Simulation summary

According to DFT (PBEsol), MgCdSeS (space group Pmm2) (-1.5% biaxial strain in the (001) plane) has a V/N of 19.7 A^3/atom. At the HSE12+SOC level, Pt7Cu (space group Fm-3m) (remark: doubtful) shows a density of states within about 0.2 eV of the Fermi energy of 0.711 states/eV per atom. At the r2SCAN meta-GGA level, half-Heusler ZrRhBi shows a maximum zone-centre phonon frequency ω$_{max}$ of the modelled cell of 198.3 cm^-1. At the r2SCAN meta-GGA level, Ti3WCu2 (space group P4/mmm) shows a density of states within about 0.2 eV of the Fermi energy of 1.159 states/eV per atom, a Drude plasma energy ħω_p averaged over directions of 4.277 eV, a ħω_p,ab of 4.549 eV, an unscreened plasma frequency along c of 3.674 eV, a product of resistivity and electron mean free path, averaged over directions of 8.713 10⁻¹⁶ Ω m² and an ab-plane ρ × λ of 7.510 10⁻¹⁶ Ω m². As measured, unstrained NiWO4 (P2/c) has a volume of 10.65 Å³/atom (diffraction). At the SevenNet-0 (machine-learned potential) level, NiWO4 (space group P2/c) (-2% biaxial strain in the (001) plane) (remark: not the ground state) shows a V/N of 11.0 A^3/atom. At the PET-OMat-S (machine-learned potential) level, cubic Laves phase TiCr$_2$ (+1.12% shear strain between [001] and [110]) (remark: without LO-TO splitting) shows a highest phonon wavenumber at q = 0 (without LO–TO splitting) of 414 cm^-1. At the WC level, LiGeP (space group R3m, No. 160) shows a calculated energy gap of 0.21 eV. At the DFT-LDA level, W2CSi (space group Imm2) shows a heat of formation of 0.21 eV/atom. Measurements on Co4N (Pm-3m) find an ordered moment of 1.43 μB (film, for Co, 300 K, XMCD). According to HSEsol, antiperovskite Co$_4$N (+2.4% biaxial strain in the (001) plane) (remark: doubtful: the cells may be in different spin or electronic states, so their differences needn't come from the stated change) has a maximum local spin moment of 2.195 μ_B. At the DFT (PBEsol) level, KRbCaZn$_2$Se$_4$ (space group Cm, No. 8) shows a Debye characteristic temperature from elastic data of 218.1 K. According to DFT (PBEsol), Rh$_3$CuIn$_4$ (space group P4/mmm, No. 123) has a second-order elastic constant C$_{33}$ of 188.3 GPa, a second-order elastic constant C$_{44}$ of 75.85 GPa, a Poisson's ratio (Hill) of 0.352, a speed of sound (longitudinal, polycrystalline) of 4.540 km s⁻¹, a speed of sound (shear waves, polycrystal) of 2.171 km s⁻¹ and a Debye characteristic temperature from elastic data of 287.2 K. According to r2SCAN meta-GGA, Mg$_2$Cd (space group C2/c, No. 15) has a calculated energy gap of 0.00 eV. According to r2SCAN meta-GGA, Al$_2$STe$_2$ (space group I4$_1$md, No. 109) has a heat of formation of -0.69 eV/atom. According to DFT (PBEsol), Pd$_2$Cu$_2$InSn (space group I4mm, No. 107) (-0.8% biaxial strain in the (110) plane) has a density of states within about 0.2 eV of the Fermi energy of 0.394 states/eV per atom, an E$_{strain}$ of 1.547 meV atom⁻¹ and a mean in-plane normal stress in the tension-positive convention of -1.803 GPa. In experiments on PtTe (P63/mmc), the volume is 19.93 Å³/atom (diffraction). At the optB88-vdW level, PtTe (space group R3m, No. 160) shows a V/N of 23.9 A^3/atom. According to DFT (PBEsol), Co$_2$Si (space group Fm$\bar{3}$m, No. 225) (-1% biaxial strain in the (001) plane) has a magnetization M of 0.17 μB per atom. According to HISS, Ca2InGaAs2 (space group P4mm) (at 3 GPa) has a lowest zone-centre optic mode frequency (negative when imaginary) of 54.29 cm^-1. According to MS2, WCu$_4$Al (space group Cmmm, No. 65) has a density of states within about 0.2 eV of the Fermi energy of 0.510 states/eV per atom. According to MACE-MPA-0 (machine-learned potential), Na2MgSiTe4 (space group I-42m) (on the lattice of Na2MgSiSe4) (remark: without LO-TO splitting) has a highest phonon wavenumber at q = 0 (without LO–TO splitting) of 346 cm^-1. According to r2SCAN+SOC, Cd4ZnS3Se2 (space group R3m) has a V/N of 25.5 A^3/atom. As measured, Ta3Sn (Pm-3n) has a volume of 18.36 Å³/atom (diffraction). At the N12 level, Ta$_3$Sn (space group P4/mmm, No. 123) shows a V/N of 18.2 A^3/atom. According to HSE06+D3(BJ), CoAsO$_4$ (space group C2/m, No. 12) (-2.4% biaxial strain in the (100) plane) (remark: without LO-TO splitting) has a highest phonon wavenumber at q = 0 (without LO–TO splitting) of 763 cm^-1. At the DFT (PBEsol) level, WCoPt (space group Imm2, No. 44) (+2% uniaxial strain along [010], other dimensions held) (remark: without LO-TO splitting) shows a highest phonon wavenumber at q = 0 (without LO–TO splitting) of 224 cm^-1. According to DFT-LDA, NbPt$_3$S$_8$ (space group P$\bar{3}$m1, No. 164) (remark: doubtful: it relaxed to a cell whose proportions differ from the given one's by over 8%) has a second-order elastic constant C$_{33}$ of 42.61 GPa, a second-order elastic constant C$_{44}$ of 33.98 GPa and a Poisson's ratio (Hill) of 0.278. At the DFT (PBEsol) level, hcp Al shows a density of states within about 0.4 eV of the Fermi energy of 0.429 states/eV per atom. According to EAM (force field), TaMo$_5$ (space group Cmmm, No. 65) (at 15 GPa) has a lowest zone-centre optic mode frequency (negative when imaginary) of 144.7 cm^-1. According to DFT (PBEsol), PtCu2Ga (space group P4/mmm) has a second-order elastic constant C$_{13}$ of 153.1 GPa, a second-order elastic constant C$_{33}$ of 229.5 GPa, a second-order elastic constant C$_{44}$ of 75.10 GPa, a Poisson's ratio (Hill) of 0.359, a speed of sound (longitudinal, polycrystalline) of 4.573 km s⁻¹ and a speed of sound (shear waves, polycrystal) of 2.145 km s⁻¹. At the DFT (PBEsol) level, WPd3 (space group I4/mmm) (+2% uniaxial strain along [110]) (remark: without LO-TO splitting) shows a highest phonon wavenumber at q = 0 (without LO–TO splitting) of 233 cm^-1. According to DFT (PBEsol), CsRbMg$_2$Sb$_2$ (space group P4mm, No. 99) has an effective mass of electrons of 0.28 m_e. According to WC, B$_3$As$_2$Sb (space group I$\bar{4}$m2, No. 119) (+1% biaxial strain in the (001) plane) has a V/N of 15.2 A^3/atom. At the PBE0 level, La$_3$AuS$_6$ (space group P$\bar{1}$, No. 2) shows a lowest zone-centre optic mode frequency (negative when imaginary) of 30.23 cm^-1. According to HSE06 hybrid DFT, Ba$_4$Pt$_2$ZnCuSb$_4$ (space group Imm2, No. 44) (-3% uniaxial strain along [001]) has a V/N of 29.7 A^3/atom.